First-principles data

Measurements on LaOF (R-3m) find a volume of 15.96 Å³/atom (diffraction). We ran SevenNet-0 (machine-learned potential) on rhombohedral LaOF (R-3m) and found that its volume is 16.2 Å³ per atom.
We ran AM05 on Br(Cl) in H12CrN4Cl2I (C2/m) (substituted fraction x = 1/4) and found that its net spin moment of the cell is 6 μB and its largest spin moment on one atom is 2.466 μB.
We ran MACE-MPA-0+D3(BJ) (machine-learned potential) on Sb4S3Te2Se (Pm) and found that its bulk modulus is 26 GPa.
We ran DFT (PBEsol) on Au2GaSn2Bi (P-4m2) (remark: doubtful) and found that its density of states within about 0.4 eV of the Fermi level is 0.508 states/eV per atom.
We ran DFT (PBE) on Cu5NiO8 (R-3m) and found that its net magnetic moment is 0.27 μB per atom.
We ran rev-vdW-DF2 on a sheet of WMoTe4 (Cm) (2 layers) (remark: doubtful) and found that its ionization potential is 4.96 eV.
When the (010) surface of ZrCoH3 (Cmcm) (15.4 Å film) is calculated with DFT (PBEsol), the density of states within about 0.2 eV of the Fermi level is 0.452 states/eV per atom.
We ran DFT (PBEsol) on a (11-20)-oriented surface of CuPt-ordered GaAlAs2 (16.0-Å-thick slab) and found that its electron affinity is 4.29 eV.
When SiO2 (amorphous) is measured, the ionisation energy is 9.4 eV. When the (110) surface of stishovite (SiO2) (P42/mnm) (14.8 Å film) is calculated with DFT (PBE), the ionization potential is 7.87 eV.
When the (001) surface of RbSO2F (P21/m) (13.6 Å film) is calculated with DFT (PBE) (remark: doubtful: it includes the strain energy of another functional's geometry), the surface energy is 0.18 J/m².
When v(In) (q = 0) (site 2 of 3) in In3GaN4 (P3m1) (32 atoms/cell) is calculated with DFT (PBE), the mean outward shift of the defect site's first shell of neighbours is 0.186 Å and the largest shift of a host atom is 0.312 Å.
When a (100)-oriented surface of W2CoPtP2 (Pmn21) (5.9-Å-thick slab) is calculated with MACE-MPA-0 (machine-learned potential), the surface energy is 1.63 J/m².
When a neutral Li vacancy in Li2MgPb (Fm-3m) (32-atom cell, from the pure elements) is calculated with r2SCAN meta-GGA (remark: doubtful), the formation energy is 0.63 eV.
When the (100) surface of marcasite-type RuP2 (Pnnm) (10.2 Å film) is calculated with DFT (PBEsol), the surface energy is 2.75 J/m².
We ran PET-OMat-S (machine-learned potential) on a neutral N vacancy (site 5 of 5) in In2Ga3N5 (R3m) (30-atom cell, from the pure elements) and found that its formation energy is 2.59 eV.
In experiments on GaN (P63mc), the ionisation energy is 7.5 eV (p-type; sum of electron affinity and band gap). When the (110) surface of zinc-blende GaN (F-43m) (9.5 Å film) is calculated with DFT (PBE), the ionization potential is 5.74 eV.
We ran HSE03 on the (11-20) surface of CdZnS2 (P3m1) (7.9 Å film) and found that its calculated smallest direct gap is 3.091 eV.
We ran r²SCAN+rVV10 on v(Al) (q = 0) in gamma titanium aluminide (in the titanium-rich limit, using a cell of 32 atoms) (remark: doubtful: it includes the strain energy of another functional's geometry) and found that its formation energy is 2.22 eV.
In experiments on the (10-10) surface of ZnO (P63mc), the ionisation energy is 7.82 eV ((10-10) face). When a (10-10)-oriented surface of zinc(II) oxide (11.4-Å-thick slab) is calculated with PBE0@PBE, the ionization potential is 7.76 eV.
When BaZr0.5Sn0.5O3 (alloy, Pm-3m) is measured, the band gap is 4.2 eV (UV-vis diffuse reflectance at room temperature). When Ba2ZrSnO6 (Fm-3m) is calculated with DFT (PBEsol), the calculated band gap is 4.03 eV.
We ran DFT (PBE) on a (110)-oriented surface of cobalt mononitride (F-43m) (6.0-Å-thick slab) and found that its density of states within about 0.2 eV of the Fermi level is 0.777 states/eV per atom.
When the (100) surface of CoPdSi2 (P21) (9.3 Å film) is calculated with DFT (PBEsol) (remark: doubtful: it includes the strain energy of another functional's geometry), the surface energy is 1.17 J/m².
When W(Ta) in rock-salt tantalum monocarbide (Fm-3m) (substituted fraction x = 1/16) is calculated with DFT (PBEsol), the density of states within about 0.4 eV of the Fermi level is 0.317 states/eV per atom.
When a (11-20)-oriented surface of BiGaO3 (R3c) (5.5-Å-thick slab) is calculated with PBEsol+D3, the calculated band gap is 2.44 eV.